DFT results

Li2MnSnSe4 [I-4] (-1.5% biaxial strain in the (001) plane) was studied in RS-DDH, where its highest spin moment of any atom equals 4.507 Bohr magnetons.
Ca2WO5 [C2/m] (on the lattice of Sr2WO5) was studied in PBEsol, where its average nearest-neighbour interatomic distance equals 2.035 Å and its average distance from the Ca site to its 6 nearest neighbors equals 2.450 Å.
In2Bi [P63/mmc] was studied in HISS+SOC, where its theoretical band gap equals 0.00 eV.
Within PET-OMAD-S (machine-learned potential), SrMgCu2Si2 [P-3m1] is found to have a C44 of 38.23 GPa, a ν (Hill average) of 0.224, a longitudinal sound velocity vl (polycrystalline) of 5.375 km/s, a polycrystalline shear wave velocity of 3.207 km/s and an elastic-constant Debye temperature TD of 404.3 K.
Within HSE06+D3, ScAlO2Cl2 [Pmm2] is found to have a theoretical band gap of 5.62 eV.
Ge4P5N3 [R3] was studied in PBEsol, where its formation energy equals 0.17 eV per atom.
Ag2ThBr6 [P-31m] was studied in rVV10, where its Voigt–Reuss–Hill shear modulus equals 6.93 GPa, its Young's modulus (Voigt–Reuss–Hill average) equals 18.59 GPa, its C11 equals 32.28 GPa, its C12 equals 16.38 GPa and its C13 equals 12.51 GPa.
Within PBEsol, chalcopyrite AgInSe2 [I-42d] (+0.5% biaxial strain in the (110) plane) (remark: without LO-TO splitting) is found to have a highest optical phonon frequency at Γ of 201 cm⁻¹. In the lab, unstrained AgInSe2 (I-42d) shows a highest zone-centre phonon of 219 cm⁻¹ (single crystal, polarised far-infrared reflectivity at room temperature).